DFT results

formula  symmetry  system  method  ΔH_f [eV per atom]  experiment
RhGa3  Cmcm  -  PBE  -0.44  RhGa3 (P42/mnm): formation enthalpy -179 kJ/mol (by direct synthesis calorimetry)
CsCdI3  Pnma  -  r2SCAN+rVV10  -1.13  -
YCo13  Fm-3c  -  r2SCAN  -0.03  -
MgIr2  Fd-3m  -  r2SCAN  -0.22  -
Cs3InH6  C2/m  -  r2SCAN  -0.18  -
CrMoO3  R-3  -  r2SCANh  -2.17  -
Tl2Mg(CO3)2  R-3m  -  r2SCAN+rVV10  -1.70  -
Cs3AgSn4  Pmmn  -  PBE  -0.30  -
LiGdN2H2  R-3m  -  r2SCAN+rVV10  -0.92  -
orthorhombic Y3Ge5  -  -  r2SCAN  -0.77  -
NbC2  P6/mmm  -  PBE  0.81  -
WMo(PO4)2  Cm  -  r2SCAN  -2.04  -
KCeAuS3  Cmcm  -  r2SCAN+rVV10  -1.46  -
PdPt2CuZn2  P4/mmm  -  r2SCAN  -0.48  -
NaBaFeH7  P-421m  no spin  r2SCAN  -0.32  -
CsH  Fd-3m  -  r2SCAN+rVV10  0.13  CsH (NaCl type, Fm-3m): formation enthalpy -49.9 kJ/mol (298 K)